Computed values

When chalcopyrite cadmium tin phosphide is calculated with r²SCAN, the E_f is -0.18 eV per atom. In the lab, it shows a formation enthalpy of -0.233 eV/atom.
We ran PBE0 on NaAlSi₆O(CN₂)₄N₆ (#4) and found that its static dielectric constant ε_0 is 5.7.
When K₂NiF₅ (#62) is calculated with r2SCAN+U, the mean atomic volume is 14.1 Å³ per atom.
When LiZn₂GaO₄ (#121) is calculated with r²SCAN, the modulus of elasticity in shear is 45 GPa and the elastic modulus is 119 GPa.
We ran r²SCAN on GaSiCN (#156) (treated as non-magnetic) and found that its theoretical band gap is 3.13 eV.
We ran TASK on 2H-copper aluminum oxide and found that its theoretical band gap is 2.75 eV.
We ran r2SCAN+U on cuprous oxide (Cu₂O) (#224) and found that its ρ is 6.12 g/cm³ and its energy relative to competing phases is -25 meV per atom. Experimentally, Cu2O (Pn-3m) has a density of 6 g/cm³ (cubic, 298 K).
When AgCu₂TaTe₄ (#111) is calculated with r2SCAN+rVV10, the ρ is 6.96 g/cm³, the energy relative to competing phases is -6 meV per atom and the cohesive energy per atom is 4.00 eV per atom.
We ran HSE on HgGaAsBr₂ (#70) and found that its theoretical band gap is 2.32 eV.
We ran AMSET (on r2SCAN's bands) on Cd₂Ge₂AsP₃ (#5) (wavelength: 670, thickness: 2000, diameter: 20, bias: 3, gap: HSE06, bands: semilocal, shift: 0.24) (remark: with an input set by hand) and found that its electron drift mobility in the photodiode is 3157.8 cm²/(V s) and its μ_h (photodiode) is 474.7 cm²/(V s).
When As₂Te (#164) is calculated with rev-vdW-DF2, the ρ is 6.42 g/cm³, the energy relative to competing phases is 99 meV per atom and the electronic DOS g(E_F) is 0.50 per eV per atom.
We ran r²SCAN on clinobarylite (BaBe₂Si₂O₇) and found that its mean atomic volume is 11.2 Å³ per atom. As measured, it has a volume of 11.17 Å³/atom (diffraction).
When Mo₂O₃N (#4) is calculated with r²SCAN, the mean atomic volume is 11.1 Å³ per atom.
We ran r²SCAN on the Hg₃CdGa₂S₂Cl₆(001) surface (#2) and found that its surface formation energy is 0.21 J m⁻².
We ran r2SCAN+rVV10 on In₄AlN₅ (#36) and found that its mean atomic volume is 14.2 Å³ per atom.
When the Y₃NiRh₂(12-32) surface (#164) (treated as non-magnetic) is calculated with r²SCAN, the surface formation energy is 1.39 J m⁻².